First-principles data

| crystal | symmetry | functional | result | experiment |
|---|---|---|---|---|
| cubic BN | F-43m | r2SCAN+D4 | Hill-averaged Poisson ratio 0.118; calculated Vickers hardness (empirical relation) 61.36 GPa; longitudinal wave speed c<sub>L</sub> in a polycrystal 16.34 km s⁻¹; transverse elastic wave velocity in the polycrystal 10.75 km s⁻¹; θ<sub>D</sub> from the mean sound velocity 1944 K | Poisson's ratio = 0.12 (cubic), Knoop hardness = 4700 kgf/mm², or 46.09 GPa (cubic, HK 50), longitudinal speed of sound = 16420 m/s, or 16.42 km/s (zinc blende, average calculated from measured elastic moduli), transverse speed of sound = 10780 m/s (zinc blende, average calculated from measured elastic moduli), Debye temperature = 1730 K (cubic, zinc blende) |
| cubic Laves phase ThIr<sub>2</sub> | - | GGA-PBEsol | Hill-averaged Poisson ratio 0.330; longitudinal wave speed c<sub>L</sub> in a polycrystal 4.286 km s⁻¹; transverse elastic wave velocity in the polycrystal 2.159 km s⁻¹; θ<sub>D</sub> from the mean sound velocity 272.9 K | Debye temperature = 230 K (calorimetric, T³ term of the low-temperature heat capacity) |